First-principles data

formula; space group; functional; result; experiment
GaVO4 (gallium vanadate); Cmcm; HSEsol; "calculated least direct gap 5.01 eV; calculated band gap with spin-orbit coupling 4.96 eV; density 4.56 g/cm³; energy above competing phases -7 meV/atom"; -
Pt5Zn2AlSi7; R3m; r2SCAN meta-GGA; "shear modulus 23 GPa; Young's modulus 66 GPa"; -
Hf3N4 (hafnium(IV) nitride); Pnma; HSE06 hybrid DFT; "calculated least direct gap 1.16 eV; calculated band gap with spin-orbit coupling 1.10 eV"; "Hf3N4 (I-43d): band gap = 2.05 eV (soft X-ray absorption and emission spectroscopy); Hf3N4 (cubic Th3P4 type, I-43d): band gap = 1.8 eV (nearly direct; spectroscopy combined with theory, soft X-ray spectroscopy)"
zinc silicate phase III; -; r2SCAN meta-GGA; bulk modulus 87 GPa; -